{"formula": "EuSiAs", "sg": "Pnma", "xc": "PBE+U", "cell volume per atom [Å³/atom]": 26.5}
{"formula": "Sr2ZrTiO6", "sg": "P4/mmm", "xc": "DFT-PBEsol", "cell volume per atom [Å³/atom]": 13.0}
{"formula": "Ge2Si5C5", "sg": "Cm", "case": "under 12 GPa", "xc": "DFT-PBE", "remark": "doubtful: the cells may differ in a second way, such as a distortion that only some of them made, so their differences needn't come from the stated change", "cell volume per atom [Å³/atom]": 12.2}
{"formula": "LuBa2Cu3O6", "sg": "P4/mmm", "case": "-2% biaxial strain in the (110) plane", "xc": "PET-OMat-S (machine-learned potential)", "cell volume per atom [Å³/atom]": 14.6, "measured": "unstrained LuBa2Cu3O6 (P4/mmm): volume = 14.55 Å³/atom (diffraction)"}
{"formula": "clinocervantite (diantimony tetroxide)", "case": "uniaxially strained by +3% along [100]", "xc": "PBE+D4", "cell volume per atom [Å³/atom]": 13.5, "measured": "unstrained SbO2 (C2/c): volume = 12.66 Å³/atom (diffraction)"}
{"formula": "InGaPSb", "sg": "P3m1", "xc": "DFT-PBEsol", "cell volume per atom [Å³/atom]": 27.0}
{"formula": "Y6ScInN8", "sg": "C2/m", "case": "+1.5% uniaxial strain along [100]", "xc": "DFT-PBEsol", "cell volume per atom [Å³/atom]": 13.8}
{"formula": "Ge2ScGaTe5", "sg": "P3m1", "xc": "rev-vdW-DF2", "cell volume per atom [Å³/atom]": 27.9}
{"formula": "delafossite AgCrO2", "sg": "R-3m", "xc": "DFT-PBEsol", "cell volume per atom [Å³/atom]": 11.7, "measured": "volume = 11.90 Å³/atom (diffraction)"}
{"formula": "lonsdaleite (carbon)", "xc": "GFN1-xTB (tight binding)", "cell volume per atom [Å³/atom]": 5.6, "measured": "volume = 5.56 Å³/atom (diffraction)"}
{"formula": "alpha-tungsten diphosphide", "xc": "PET-MAD-S 1.6 (machine-learned potential)", "cell volume per atom [Å³/atom]": 14.7, "measured": "volume = 14.60 Å³/atom (diffraction)"}
{"formula": "B4N3P", "sg": "P-43m", "xc": "DFT (r2SCAN)", "cell volume per atom [Å³/atom]": 7.3}